Simulation summary

Calculations on aluminum nitride (AlN) (F4̄3m) with HSE06@PBE yield a computed band gap Eg of 4.62 eV. In the lab, it shows a band gap of 5.34 eV (zinc blende, indirect). With DFT-LDA, we obtain for GaAl₅P₆ (P3m1) a harmonic mean of the directional hole effective masses of 0.328 m_e. With r2SCAN meta-GGA, we obtain for La2ScAlO6 (I4/m) (-0.8% biaxial strain in the (001) plane) a conduction-band effective mass of 0.66 m_e. Calculations on ZrSi₅N₈ (I4̄) with GFN1-xTB (tight binding) yield a volume of 11.0 Å^3/atom. Calculations on GaScN₂ (P3m1) with revPBE yield a volume of 13.4 Å^3/atom. With DFT (PBEsol), we obtain for GeSi₃O₈ (Cmmm) ((001)-plane biaxial strain: +0.8%) a conduction-band effective mass of 0.42 m_e. Calculations on Zr₂Ag (I4/mmm) (+2% [100] uniaxial strain) with DFT (PBE) yield a c of 11.92 Å, a density ρ of 7.433 g/cm3, a mean NN distance of 3.037 Å, a minimum first-shell distance around Ag of 3.037 Å, a d_max from Ag to its first coordination shell of 3.328 Å and an average lateral strain of -0.689 %. Measurements on unstrained Zr2Ag (I4/mmm) find a = 3.246, c = 12.004 Å (diffraction). Calculations on Hg₃SeTe₂ (P3m1) with DFT (PBEsol) yield a ΔHf of -0.14 eV per atom.